Compound  Symmetry  Case  Method  Remark  Result  experiment
triclinic MgCdSn₂P₂As₂  P1, No. 1  +3% axial strain along [100] at fixed cross-section  PET-OMat-S (machine-learned potential)  -  total energy per atom referenced to zero strain 5.342 meV per atom; uniaxial tensile stress (negative in compression) 2.055 GPa  -
rhombohedral KRuF₆ (potassium hexafluororuthenate(V))  R3̄, No. 148  -  HISS  -  G_VRH 4.51 GPa; Hill Young's modulus EH 11.21 GPa; single-crystal elastic constant C11 13.29 GPa; single-crystal elastic constant C12 1.34 GPa; single-crystal elastic constant C13 6.55 GPa; single-crystal elastic constant C33 10.71 GPa  -
monoclinic Li₃AgBr₃I  Cm, No. 8  -  PET-OMat-S (machine-learned potential)  -  mean atomic volume 28.6 Å^3/atom  -
rhombohedral Ag₂PbSnCl₆  R3, No. 146  -  PBE0  without LO-TO splitting  highest-frequency Γ mode without LO–TO splitting 236 cm-1  -
tetragonal Ti₆Mo₂CuNi₃  I4mm, No. 107  -  HSEsol  doubtful: the cell and its end members may not have kept one structure  formation energy referenced to the P4/mmm phases of Ti₃MoCu₂ and Ti₃MoNi₂ 5.299 meV per atom  -
antiperovskite Ca3SnO  Pm-3m  -  optB88-vdW  -  mean atomic volume 22.2 Å^3/atom  volume 22.59 Å³/atom (diffraction)
tetragonal Ga₄SnSb₂Te  I4̄2m, No. 121  at p = 4 GPa  r²SCAN  -  unit-cell parameter a 6.021 Å; unit-cell edge length c 12.10 Å; D_calc 5.822 g cm⁻³; average distance from each atom to its closest neighbor 2.587 Å; min. Te–1NN distance 2.679 Å; longest Te–neighbour distance in the first coordination sphere 2.679 Å  -
rhombohedral GdYIr₃Ga  R3m, No. 160  -  PBEsol+U  -  electronic DOS in a window of about ±0.4 eV centered on the Fermi energy 0.621 states/eV per atom; spin polarization ratio near the Fermi energy 3.52 %; largest on-site spin moment 6.917 μ_B  -
trigonal TiNb₂CN₂  P3̄m1, No. 164  -  PET-OMAD-S (machine-learned potential)  -  formation energy per atom -1.27 eV per atom  -
orthorhombic TlInZnSiTe₄  I222, No. 23  -  r²SCAN  -  formation energy per atom -0.31 eV per atom  -
monoclinic Mg₃Pd₆Ag₂Au  C2/m, No. 12  (001)-plane biaxial strain: +1.6%  r²SCAN  without LO-TO splitting  highest-frequency Γ mode without LO–TO splitting 244 cm-1  -
hexagonal Nb₃Mo₃Ge₂Si  P6̄2m, No. 189  -  GGA-PBEsol  -  room-temperature resistivity 61.4 μΩ-cm  -
trigonal CaGaPO  P3m1, No. 156  -  HSE06  -  calculated band gap 2.65 eV  -
trigonal Ga₄In₂PSb₅  P3m1, No. 156  (112̄0)-plane biaxial strain: +2.4%  BEEF-vdW  without LO-TO splitting  highest-frequency Γ mode without LO–TO splitting 299 cm-1  -
trigonal Pb₂CdSe₂Te  P3m1, No. 156  -  BEEF-vdW  -  bulk modulus K 43 GPa  -
orthorhombic ordered Cs₀.₆Li₀.₄Br  Imm2, No. 44  -  AM05  -  mean atomic volume 34.6 Å^3/atom  -